Compound & Symmetry & Case & Method & Result & expt. \\
\hline
Ti$_{4}$InAlN$_{2}$ & P-6m2, #187 & - & GGA-PBE & formation energy -1.13 eV per atom & - \\
PtZn & R-3m, #166 & - & r²SCAN & volume 14.6 Å³ per atom & PtZn (P4/mmm): volume = 14.40 Å³/atom (diffraction) \\
zinc-blende copper(I) iodide & - & - & r2SCAN+D3(BJ) & volume 26.7 Å³ per atom & volume = 27.74 Å³/atom (diffraction) \\
HfTiN & Cmmm & +1.2% uniaxial strain along [010] & GGA-PBE & volume 14.1 Å³ per atom & - \\
CdAg$_{2}$Sn & Fm-3m, #225 & - & LDA & density of states within about 0.2 eV of the Fermi level 0.315 states/eV per atom; mean Fermi velocity 10.97 10⁵ m/s & - \\
TiCoGe & P-62m, #189 & - & RPBE & net magnetic moment 0.07 μB per atom & - \\
KSnAs & P6$_{3}$/mmc, #194 & - & LDA & volume 30.8 Å³ per atom & KSnAs (P63mc): volume = 31.21 Å³/atom (diffraction) \\
titanium orthosilicate & Cmmm, #65 & biaxially strained by +2% in the (001) plane & MACE-MPA-0+D3(BJ) (machine-learned potential) & energy relative to the unstrained cell 9.641 meV/atom; mean in-plane stress, positive in tension 8.154 GPa & - \\